Crystal  Symmetry  System  measured  Method  Remark  Result
ordered ScGa0.5Al0.5O3  Cm  -  -  revTPSS  -  computed largest spacing between adjacent energy levels near the Fermi level 2.966 eV; computed occupied-unoccupied gap 2.966 eV
AlSb (aluminum antimonide)  P3m1  Sn_Sb defect, biaxial ε∥ = +2.25% on (0001), doping level 1/18  -  LDA  -  lattice parameter a 4.418 angstrom; lattice parameter c 7.042 angstrom; average bond length at the dopant site (4 nearest neighbors) 2.644 angstrom; volume change per atom 0.048 %
intermetallic CoFe  Cmmm  -  Fe0.5Co0.5 (alloy): ordered moment 2.9 μB (for Fe, neutron diffraction)  r2SCAN  -  DOS within ~0.2 eV of EF 0.511 states/eV per atom; mean magnitude of the group velocity on the Fermi surface 5.631 10⁵ m/s; spin polarisation near the Fermi level -49.81 %; largest on-site spin moment 2.780 μB
YPd2Sb2 (yttrium palladium antimonide)  P4/nmm  (100) surface plane, 4.5 Å thick film  -  PBE  -  work function φ 4.0 eV
Ca2NCl  P-3m1  -  -  PET-MAD-S 1.6+D3(BJ) (machine-learned potential)  -  average volume per atom 19 A^3/atom
marcasite FeS2  Pnnm  (010) surface, 5.4 Å film  -  PBE  doubtful  E_vac − E_VBM 5.1 eV
ThOS  P4/nmm  (100) surface plane, 5.9 Å thick film  -  r2SCAN  -  average nearest-neighbor distance 2.474 angstrom; slab thickness d between the centres of the outermost atoms 5.193 angstrom; shortest interatomic distance d_min 2.191 angstrom
Y3TlP4 (yttrium thallium phosphide)  Pm-3m  v_P[0] defect (next to 6 Y), 32 atoms/cell  -  revTPSS  -  DOS within ~0.4 eV of EF 0.318 states/eV per atom
Sc2AlRu3  P-3m1  -  -  PBE  -  average volume per atom 16 A^3/atom
InAlO3 (indium aluminum oxide)  R-3c  -  -  HSEsol  -  computed band gap Eg 3.5 eV
α-cristobalite-like CO2  -  (100) surface plane, 9.9 Å thick film  -  PBE  -  E_vac − E_VBM 7.7 eV
YNaOS  P3m1  -  -  LDA  -  computed band gap Eg 3.1 eV
anti-NiAs-type NbN  -  (11-20) surface plane, 7.5 Å thick film  -  PBE  -  surface energy γ 2.5 J/m^2
CoNiSi4 (cobalt nickel silicide)  Pmmn  -  -  PBE  -  ΔEf -0.4 eV/atom
rutile VO2  P42/mnm  -  -  HSE06  -  largest on-site spin moment 1.027 μB
orthorhombic InS  Pnnm  (010) surface, 5.3 Å film  -  PBEsol  -  surface energy γ 0.6 J/m^2
intermetallic Ru2Pt  Immm  -  -  PBE  -  DOS within ~0.4 eV of EF 0.946 states/eV per atom
zinc-blende AlN  -  -  AlN (P63mc): shear modulus 137 GPa (ceramic, 298 K, hot-pressed), Poisson's ratio 0.24 (ceramic, substrate material); AlN (hexagonal, P63mc): Young's modulus 350 GPa (ceramic, approximate)  PBE  -  polycrystalline shear modulus in the Voigt-Reuss-Hill approximation 120.6 GPa; Young's modulus (Voigt–Reuss–Hill average) 299.8 GPa; elastic stiffness constant C11 283.1 GPa; elastic stiffness constant C12 149.9 GPa; elastic stiffness constant C44 179.5 GPa; Poisson's ratio νH in the Hill approximation 0.243
NbMoN2 (niobium molybdenum nitride)  P3m1  Ta_Nb defect (site 2 of 2), 1/8 substitution  -  r2SCAN  -  DOS within ~0.4 eV of EF 0.299 states/eV per atom
ordered Sn0.25Si0.25Ge0.5  P3m1  Al_Sn defect, 1/9 substitution  -  LDA  -  DOS within ~0.4 eV of EF 0.103 states/eV per atom
rutile SnO2  P42/mnm  (110) surface plane, 13.5 Å thick film  SnO2 (rutile, P42/mnm): ionisation energy 8.5 eV  TPSS  -  E_vac − E_VBM 7.5 eV
LiTi3S6 (lithium titanium sulfide)  P-3m1  Li_Ti[0] defect (site 2 of 2), 30-atom cell, μi = μi(pure element)  -  PBE+D3(BJ)  -  formation energy 2.7 eV
Cd2AsCl  P3m1  -  -  PBEsol  -  ΔEf -0.3 eV/atom
ordered PbS0.5Te0.5  R-3m  (11-20) surface plane, 6.7 Å thick film  -  PBE  -  surface energy γ 0.5 J/m^2
3C-SiC  F-43m  (110) surface, 7.7 Å film, hydrogen-capped  bulk SiC (3C, F-43m): band gap 2.2 eV (bulk)  PBE  -  computed band gap Eg 2.1 eV
Hf2TiNb2C2N3  Imm2  -  -  PBE  doubtful: it includes the strain energy of another functional's geometry  ΔEf -1.2 eV/atom
Ba2SrTi3O9 (barium strontium titanium oxide)  P4mm  Cl_O defect (site 6 of 6), with 11.1% chlorine  -  HSE06  -  computed largest spacing between adjacent energy levels near the Fermi level 1.181 eV; computed occupied-unoccupied gap 0.000 eV
Sc2Ge2Se5  P-3m1  2D slab, 2-layer stack  -  rev-vdW-DF2  -  E_vac − E_VBM 6.0 eV
Ru  Fm-3m  Co_Ru defect, 1/27 substitution  -  PBEsol  -  DOS within ~0.4 eV of EF 1.034 states/eV per atom
TlBiS2  R-3m  neutral S vacancy, 28-atom cell  undoped TlBiS2 (R-3m): band gap 0.4 eV  LDA  -  computed largest spacing between adjacent energy levels near the Fermi level 0.459 eV; computed occupied-unoccupied gap 0.459 eV
Mg3CdZn2Se6 (magnesium cadmium zinc selenide)  P3m1  -  -  HSE06@PBE  -  computed largest spacing between adjacent energy levels near the Fermi level 2.168 eV; computed occupied-unoccupied gap 2.168 eV
2H-WTe2  -  -  -  PBE0@PBE  -  computed minimum direct energy gap 2.146 eV